DFT results

compound, space group, case, theory, remark, result, measured
Sr4Mo4O11, P4/mmm, -, DFT-r2SCAN, -, formation energy -2.49 eV atom⁻¹, -
tetragonal As2MgNd2O2Zn, P-4m2, -, DFT-HSE06, 4f levels left out, calculated lowest direct bandgap 1.78 eV, -
hexagonal tungsten sulfoselenide, P-6m2, -, DFT-HSE06, -, calculated E_gap 1.24 eV, "WSeS (P3m1): optical gap 1.89 eV (film, 1 layer, 4 K, reflectance contrast and photoluminescence)"
antiperovskite trisodium oxybromide, -, -, AFQMC on cohesion (with the RPA's size correction), -, AFQMC atomization energy per atom 3.097 eV atom⁻¹; fraction of the cohesive energy due to electron correlation 37 %, -
CePdPtGe2, P4/nmm, (102) surface, DFT-r2SCAN, -, work function 3.94 eV, -
rhombohedral SrCeN2 (strontium cerium nitride), R-3m, -, "a learned potential, Reuss's bound at 300 K, on a structure that the potential relaxed and DFT didn't", -, MLFF Reuss bound on the bulk modulus at room temperature 124.6 GPa, -
orthorhombic Hf2MoO6 (hafnium molybdenum oxide), Pbcn, -, DFT-HSE06, -, formation energy -2.99 eV atom⁻¹, -
trigonal GaSnO3 (gallium tin oxide), P-31m, -, DFT-PBEsol, -, mean atomic volume 14.7 Å³ per atom, -